Simulation summary

C4H12Cl2PtS2 in P21/c, at 0.5 GPa
functional: PET-MAD-S 1.6+D3(BJ) (machine-learned potential)
volume per atom: 10.8 Å3/atom

IrTi2WO8 in Cmm2, at 10 GPa
functional: DFT (r2SCAN)
volume per atom: 10.4 Å3/atom

Mg2BaO3 in Immm
functional: rigid-ion Morse (force field)
volume per atom: 13.3 Å3/atom

B3AlP3As in Pmm2
functional: DFT (PBEsol)
volume per atom: 14.0 Å3/atom

cubic BaSi2, at 1.5 GPa
functional: vdW-DF3-opt2
volume per atom: 24.6 Å3/atom
measured: BaSi2 (P-3m1) at ambient pressure: volume = 25.20 Å³/atom (diffraction)

AlInAuCuTe4 in I-4, +0.8% biaxial strain in the (110) plane
functional: DFT (r2SCAN)
volume per atom: 30.4 Å3/atom

SrSiF6 in R-3
functional: GAM
volume per atom: 15.4 Å3/atom

C18H10Cl2O2Se2 in P21/c
functional: r²SCAN+D3(BJ)
volume per atom: 11.3 Å3/atom